Calculations on ZnGaAsS (R3m) with r2SCAN meta-GGA yield a B0 of 74 GPa.

With r2SCAN meta-GGA, we obtain for Sc5CN4 (I4/m) a B0 of 201 GPa.

Calculations on Mn7SnN2 (P4/mmm, tetragonal) with r2SCAN meta-GGA yield a B0 of 103 GPa.

With r2SCAN+rVV10, we obtain for Sc2InS (P63/mmc, hexagonal) a B0 of 84 GPa.

Calculations on LiNb2B6 (P6/mmm, hexagonal) with r2SCAN+rVV10 yield a B0 of 247 GPa.

With r2SCAN+U, we obtain for Rb3CuO2 (P41212) a B0 of 25 GPa.

With r2SCAN meta-GGA, we obtain for Y3GaO (Cmcm) a B0 of 86 GPa.

Calculations on Ni2Si(P2O7)2 (C2/c, monoclinic) with r2SCAN+U yield a B0 of 79 GPa.

With r2SCAN meta-GGA, we obtain for GdAgSn (P63mc, hexagonal) a B0 of 76 GPa.

With r2SCAN meta-GGA, we obtain for Ta2PtBe2 (P4/mbm, tetragonal) a B0 of 226 GPa.

With r2SCAN meta-GGA, we obtain for Fe3Co5 (Cmmm) a B0 of 200 GPa.

Calculations on In6WO12 (R-3, rhombohedral) with r2SCAN meta-GGA yield a B0 of 174 GPa.

Calculations on KAg3Zn2 (P6/mmm, hexagonal) with r2SCAN meta-GGA yield a B0 of 55 GPa.

With r2SCAN+rVV10, we obtain for K2PtSe2 (Immm, orthorhombic) a B0 of 36 GPa.

Calculations on orthorhombic chromium orthovanadate with r2SCAN+U yield a B0 of 109 GPa. Experimentally, it has a bulk modulus of 63 GPa (orthorhombic CrVO4-type (phase III), 300 K, high-pressure powder XRD).

With r2SCAN+rVV10, we obtain for SrNiAs2 (Cmcm) a B0 of 82 GPa.